How well do first-principles methods describe Mg2FeH6 (Fm-3m)?

Highest zone-center phonon (calculated without LO-TO splitting). Calculations give 1912 cm⁻¹ with MACE-MPA-0 (machine-learned potential), 1936 cm⁻¹ with BLYP, 1984 cm⁻¹ with DFT-r2SCAN, 1954 cm⁻¹ with PET-OMAD-S (machine-learned potential), 1915 cm⁻¹ with DFT-PBE and 1924 cm⁻¹ with DFT-PBEsol. Experiment gives 1873 cm⁻¹ (Raman and inelastic neutron scattering).